Simulation summary

Crystal	Symmetry	Case	Theory	Remark	Result	experiment
PtIrScMg	P4mm	-	TM	doubtful	mean carrier speed at the Fermi energy 4.190 10⁵ m/s	-
TiAgRbF₆	P312	-	BEEF-vdW	-	B_0 21 GPa	-
Os₃Sc₃Ge₂Si	P6̄2m	-	HSE06	doubtful: it includes the strain energy of another functional's geometry	ΔH_f -0.92 eV atom⁻¹	-
alpha-strontium metasilicate	-	-0.8% biaxial strain in the (100) plane	HSE06	-	longest O–X distance (X = first-shell neighbor) 1.670 angstrom; lattice strain Δd/d_0 of the (100) planes 0.630 %	-
TaRu2Cu	I-4m2	-	r2SCAN+rVV10	-	volume per atom 13.9 Å³/atom	-
CuAl	Cmcm	-	PBEsol	-	volume per atom 13.3 Å³/atom	CuAl (C2/m): volume = 14.03 Å³/atom (diffraction)
CuRu₂NbTa₂	P4mm	-	r2SCAN	doubtful	Drude plasma energy ħω_p along the c axis 2.349 eV	-
Zn₅S₃TeSe	P1	-	PBEsol+D3(BJ)	-	reciprocal of the direction-averaged inverse hole effective mass 0.316 m_e	-
Be2STe	I-42d	-	PBEsol	without LO-TO splitting	highest-frequency Γ mode without LO–TO splitting 595 cm^-1	-
CuAgIn2S4	I-4	-	PBEsol	without LO-TO splitting	highest-frequency Γ mode without LO–TO splitting 315 cm^-1	-
chalcopyrite cadmium silicon arsenide	-	-	PBEsol	-	volume per atom 23.8 Å³/atom	-
MgYSn2	I4/mmm	-	PET-OMat-S (machine-learned potential)	-	softest optical mode frequency at q = 0 (negative if unstable) 87.05 cm^-1	-
Mn₃HgSTe₃	Amm2	on the lattice of HgZn3STe3	PBEsol	-	softest optical mode frequency at q = 0 (negative if unstable) 17.25 cm^-1	-
Ir₆MoV	Fm3̄m	-	PET-OMAD-S (machine-learned potential)	-	B_0 341 GPa	-
BaCaAu2P2	P-3m1	-	PBEsol	-	volume per atom 22.4 Å³/atom	-
NbCr	Pm3̄m	-	mBEEF	-	density of states within about 0.2 eV of the Fermi energy 0.802 states/eV per atom; mean carrier speed at the Fermi energy 5.843 10⁵ m/s	-
LaNi3ZnAl	P2/m	-	r2SCAN	-	ΔH_f -0.41 eV atom⁻¹	-
manganese hexafluorotitanate	Fm3̄m	+2% uniaxial strain along [111], other dimensions held	HSE06	-	total magnetic moment per atom 0.62 μB per atom	-
Pd₈Nb₃Ta	C2/m	-	PET-MAD-S 1.6 (machine-learned potential)	-	transverse acoustic velocity v_T in polycrystalline form 2.435 km s⁻¹; Θ_D (elastic) 325.8 K	-
Au₄Rb₄Se₂TeS	Imm2	-	r2SCAN+SOC	-	theoretical smallest valence-to-conduction band gap at the same k-point 2.306 eV	-
15R-silicon carbide	-	-	PBEsol	-	theoretical band-gap energy 1.84 eV	band gap = 3.0 eV (15R, indirect)
CoI₃	R3̄	at 1.5 GPa	PBEsol+DMFT	-	theoretical band-gap energy 0.53 eV	-
Al₃VZr₂	R3̄m	-2.4% uniaxial strain along [0001]	MS2	-	density of states within about 0.2 eV of the Fermi energy 0.771 states/eV per atom; DOS spin polarization near E_F -9.05 %; maximum spin magnetic moment on a single atom 1.027 μB	-
Au₄LaCa	Imm2	-	HSE06	-	volume per atom 23.5 Å³/atom	-